{"compound": "AlGaSb2", "space_group": "No. 115", "method": "DFT (PBEsol)", "ρ [g/cc]": 4.897, "average nearest-neighbor distance [Å]": 2.654, "lattice parameter a [Å]": 4.343, "unit-cell parameter c [Å]": 6.115, "shortest Ga–X distance (X any atom) [Å]": 2.652}
{"compound": "Sn2SiGeSe8", "space_group": "No. 2", "system": "at p = 1 GPa", "method": "DFT (PBEsol)", "average volume per atom [Å³ per atom]": 24}
{"compound": "GaInTe2", "space_group": "No. 23", "system": "(001)-plane biaxial strain: -3%", "method": "DFT (PBE)", "E_strained − E_unstrained [meV atom⁻¹]": 8.706, "mean in-plane stress σ_∥ (positive = tensile) [GPa]": -1.541}
{"compound": "Al2GaScAs4", "space_group": "No. 139", "method": "DFT (r2SCAN)", "ρ [g/cc]": 5.054, "average nearest-neighbor distance [Å]": 2.625, "lattice parameter a [Å]": 5.380, "unit-cell parameter c [Å]": 10.63, "average Ga-site bond length (6 nearest neighbors) [Å]": 2.647}
{"compound": "4H-ZnS", "space_group": "P63mc", "system": "started as P63mc", "method": "DFT (PBEsol)", "average volume per atom [Å³ per atom]": 19, "measured": "volume 19.81 Å³/atom (4-layer polytype, diffraction)"}
{"compound": "ZnCd5S3Se3", "space_group": "No. 156", "method": "Stillinger-Weber (force field)", "C44 [GPa]": 33.54, "polycrystalline Poisson's ratio ν (Hill average)": 0.249, "polycrystalline longitudinal sound velocity [km s⁻¹]": 4.579, "shear sound speed (polycrystalline) [km s⁻¹]": 2.646, "Debye temperature from elastic constants [K]": 297.5}
{"compound": "YLu2AlN4", "space_group": "R3m", "method": "SevenNet-l3i5 (machine-learned potential)", "softest optical mode frequency at q = 0 (negative if unstable) [cm^-1]": 81.28}
{"compound": "MoNbN", "space_group": "No. 156", "method": "SevenNet-l3i5 (machine-learned potential)", "remark": "without LO-TO splitting", "ω_max(Γ) [cm^-1]": 436}
{"compound": "rock-salt ScSe", "system": "+2.4% [111] uniaxial strain, lateral dimensions fixed", "method": "MACE-MPA-0 (machine-learned potential)", "softest optical mode frequency at q = 0 (negative if unstable) [cm^-1]": 179.9}
{"compound": "AlGa2InO6", "space_group": "No. 8", "method": "PW91", "calculated smallest direct gap [eV]": 1.736}
{"compound": "CaTe", "space_group": "No. 194", "method": "MACE-MPA-0 (machine-learned potential)", "average volume per atom [Å³ per atom]": 40, "measured": "CaTe (Fm-3m): volume 31.93 Å³/atom (diffraction)"}
{"compound": "HgCaAsI", "space_group": "No. 25", "method": "HSE06@PBE", "calculated E_g [eV]": 1.8}